Simulation summary

Q: What does r²SCAN+D3(BJ) give for triclinic C₆H₁₄AgN₄O₁₂ [#2]?
A: The lattice constant a is 5.224 Å, the unit cell dimension b is 6.759 Å, the lattice parameter c is 10.30 Å, the mass density is 2.189 g/cm³, the mean nearest-neighbor separation is 1.119 Å and the shortest Ag–neighbor distance in the first coordination shell is 2.158 Å.

Q: What does DFT (r2SCAN) give for RhPtAgAl [F-43m] (at 15 GPa)?
A: The lattice constant a is 6.088 Å, the mass density is 12.74 g/cm³, the mean nearest-neighbor separation is 2.636 Å, the shortest Pt–neighbor distance in the first coordination shell is 2.636 Å, the largest Pt–ligand distance in the first coordination shell is 2.636 Å and the relative volume change is -6.564 %.

Task: estimate the r²SCAN+rVV10 result for TaMnSe5 [P21/m] (no spin).
Answer: lattice constant a 9.131 Å, unit cell dimension b 3.482 Å, lattice parameter c 10.56 Å, mass density 7.229 g/cm³ and mean nearest-neighbor separation 2.419 Å

Q: What does DFT (r2SCAN) give for In4PAsSb2 [Aem2]?
A: The lattice constant a is 8.902 Å, the unit cell dimension b is 8.880 Å, the lattice parameter c is 12.51 Å, the mass density is 5.433 g/cm³, the mean nearest-neighbor separation is 2.656 Å and the shortest As–neighbor distance in the first coordination shell is 2.642 Å.

Q: What does r²SCAN+rVV10 give for monoclinic W₂Mo₂Se₃Te₅ [#8] (P = 4 GPa)?
A: The lattice constant a is 27.07 Å, the unit cell dimension b is 3.405 Å, the lattice parameter c is 5.893 Å, the mass density is 8.984 g/cm³, the mean nearest-neighbor separation is 2.598 Å and the shortest Mo–neighbor distance in the first coordination shell is 2.535 Å.

In experiments on Mn2AlB2 (Cmmm), a = 2.921, b = 11.071, c = 2.897 Å (single crystal, 296 K, single-crystal X-ray diffraction, on the paper's own axes).
Q: What does DFT (PBEsol) give for Mn₂AlB₂ MAB phase [#65]?
A: The lattice constant a is 2.872 Å, the unit cell dimension b is 11.00 Å, the lattice parameter c is 2.797 Å, the mass density is 5.958 g/cm³ and the mean nearest-neighbor separation is 1.992 Å.

Task: estimate the DFT (r2SCAN) result for tetragonal Sr₃Cu₂Fe₂O₅S₂ [#139] (biaxial ε_∥ = -1%, (001) plane).
Answer: lattice constant a 3.874 Å, lattice parameter c 26.73 Å, mass density 5.346 g/cm³, mean nearest-neighbor separation 2.209 Å, shortest Cu–neighbor distance in the first coordination shell 2.396 Å and largest Cu–ligand distance in the first coordination shell 2.396 Å

Task: estimate the HSE06+D3 result for triclinic C₂₀H₁₆Br₂ [#2] (biaxial ε_∥ = +0.75%, (001) plane).
Answer: lattice constant a 4.507 Å, unit cell dimension b 7.529 Å, lattice parameter c 12.39 Å, mass density 1.688 g/cm³, mean nearest-neighbor separation 1.180 Å and shortest C–neighbor distance in the first coordination shell 1.082 Å

Measurements on SrTiO3 (I4/mcm) find a = 5.507, c = 7.796 Å (50 K). Measurements on SrTiO3 (Pm-3m) find a density of 5.13 g/cm³ (specific gravity).
Task: estimate the hybrid DFT (HSE06) result for antiferrodistortive SrTiO₃.
Answer: lattice constant a 5.510 Å, lattice parameter c 7.800 Å, mass density 5.147 g/cm³, mean nearest-neighbor separation 2.100 Å, shortest O–neighbor distance in the first coordination shell 1.950 Å and largest O–ligand distance in the first coordination shell 1.950 Å

Q: What does DFT (PBEsol) give for tetragonal CoNi₃Al₂ [#99]?
A: The lattice constant a is 2.791 Å, the lattice parameter c is 8.612 Å, the mass density is 7.150 g/cm³ and the mean nearest-neighbor separation is 2.431 Å.

Task: estimate the DFT (r2SCAN) result for cubic IrAg₇ [#225] (P = 12 GPa).
Answer: lattice constant a 7.923 Å, mass density 12.65 g/cm³, mean nearest-neighbor separation 2.801 Å, shortest Ir–neighbor distance in the first coordination shell 2.801 Å, largest Ir–ligand distance in the first coordination shell 2.801 Å and relative volume change -7.351 %

Experiment gives TaB2 (P6/mmm) a = 3.078, c = 3.265 Å (AlB2 type) and a density of 12.5 g/cm³.
Q: What does DFT (r2SCAN) give for AlB2-type TaB₂ [#191]?
A: The lattice constant a is 3.094 Å, the lattice parameter c is 3.308 Å, the mass density is 12.27 g/cm³ and the mean nearest-neighbor separation is 2.002 Å.

Q: What does DFT (r2SCAN) give for tetragonal FePd₄Ni₄ [#139] (biaxial ε_∥ = +3%, (110) plane)?
A: The lattice constant a is 7.952 Å, the lattice parameter c is 3.742 Å, the mass density is 10.08 g/cm³, the mean nearest-neighbor separation is 2.553 Å, the shortest Ni–neighbor distance in the first coordination shell is 2.480 Å and the largest Ni–ligand distance in the first coordination shell is 2.736 Å.

Q: What does rVV10 give for trigonal WMo₃SSe₇ [#156]?
A: The lattice constant a is 3.337 Å, the lattice parameter c is 26.11 Å, the mass density is 6.970 g/cm³ and the mean nearest-neighbor separation is 2.549 Å.

In the lab, C12H6N2O2S2 (P21/c) shows a = 8.236 Å (single crystal, 171 K, single-crystal X-ray diffraction, on the paper's own axes).
Task: estimate the r²SCAN+D3(BJ) result for C12H6N2O2S2 [P21/c].
Answer: lattice constant a 8.196 Å, unit cell dimension b 4.698 Å, lattice parameter c 15.44 Å, mass density 1.690 g/cm³, mean nearest-neighbor separation 1.225 Å and interaxial angle β in the conventional cell 114.9 degrees

Q: What does DFT (r2SCAN) give for Ni3Cu2Zn3 [Immm] (+1.5% biaxial strain in the (001) plane)?
A: The lattice constant a is 2.815 Å, the unit cell dimension b is 4.140 Å, the lattice parameter c is 16.27 Å, the mass density is 8.745 g/cm³, the mean nearest-neighbor separation is 2.468 Å and the shortest Ni–neighbor distance in the first coordination shell is 2.446 Å.

In the lab, Mg2V2O7 (P-1) shows a = 4.928, b = 5.416, c = 10.67 Å (powder X-ray diffraction, on the paper's own axes). In the lab, unstrained Mg2V2O7 (triclinic, P-1) shows a density of 3.26 g/cm³ (from X-ray cell).
Q: What does hybrid DFT (HSE06) give for beta-Mg₂V₂O₇ (uniaxial [010] strain of -0.5%)?
A: The lattice constant a is 4.924 Å, the unit cell dimension b is 5.400 Å, the lattice parameter c is 10.66 Å, the mass density is 3.271 g/cm³, the mean nearest-neighbor separation is 1.744 Å and the shortest V–neighbor distance in the first coordination shell is 1.615 Å.

Task: estimate the DFT (r2SCAN) result for V3CP [Cmcm] (+1% biaxial strain in the (001) plane).
Answer: lattice constant a 3.142 Å, unit cell dimension b 9.724 Å, lattice parameter c 7.425 Å, mass density 5.733 g/cm³, mean nearest-neighbor separation 2.089 Å and shortest V–neighbor distance in the first coordination shell 1.967 Å

Q: What does r²SCAN+rVV10 give for monoclinic PtZrSe₃Te [#6] (uniaxial [001] strain of +0.75%)?
A: The lattice constant a is 6.145 Å, the unit cell dimension b is 3.786 Å, the lattice parameter c is 6.318 Å, the mass density is 7.352 g/cm³, the mean nearest-neighbor separation is 2.587 Å and the shortest Pt–neighbor distance in the first coordination shell is 2.530 Å.

Q: What does hybrid DFT (HSE06) give for SrMnTeO6 [P312]?
A: The lattice constant a is 5.065 Å, the lattice parameter c is 5.428 Å, the mass density is 5.042 g/cm³ and the mean nearest-neighbor separation is 1.970 Å.

Task: estimate the r²SCAN+D3(BJ) result for triclinic C₃H₅N₉ [#2].
Answer: lattice constant a 4.890 Å, unit cell dimension b 5.863 Å, lattice parameter c 11.87 Å, mass density 1.704 g/cm³, mean nearest-neighbor separation 1.189 Å and shortest H–neighbor distance in the first coordination shell 1.019 Å

In the lab, C6Al2Cl10N2S4 (P-1) shows a = 7.202, b = 7.229, c = 11.284 Å (293 K, X-ray diffraction, on the paper's own axes).
Q: What does HSE06+D3 give for triclinic C₆Al₂Cl₁₀N₂S₄ [#2] (P = 1.5 GPa)?
A: The lattice constant a is 6.801 Å, the unit cell dimension b is 7.066 Å, the lattice parameter c is 11.28 Å, the mass density is 2.147 g/cm³, the mean nearest-neighbor separation is 1.753 Å and the shortest Cl–neighbor distance in the first coordination shell is 1.675 Å.

Q: What does DFT (PBEsol) give for hexagonal MnNi₅ [#189] (biaxial ε_∥ = -1.5%, (0001) plane)?
A: The lattice constant a is 4.220 Å, the lattice parameter c is 4.061 Å, the mass density is 9.239 g/cm³, the mean nearest-neighbor separation is 2.425 Å, the shortest Ni–neighbor distance in the first coordination shell is 2.414 Å and the largest Ni–ligand distance in the first coordination shell is 2.485 Å.

In experiments on Cu2GeSe3 (Cc), a = 6.77, b = 11.862, c = 6.771 Å (single crystal, 293 K, single-crystal X-ray diffraction, on the paper's own axes). In experiments on Cu2GeSe3 (tetragonal), the density is 5.57 g/cm³ (experimental, not X-ray).
Task: estimate the DFT (r2SCAN) result for monoclinic Cu₂GeSe₃ [#9].
Answer: lattice constant a 6.787 Å, unit cell dimension b 11.82 Å, lattice parameter c 6.829 Å, mass density 5.603 g/cm³, mean nearest-neighbor separation 2.386 Å and interaxial angle β in the conventional cell 109.2 degrees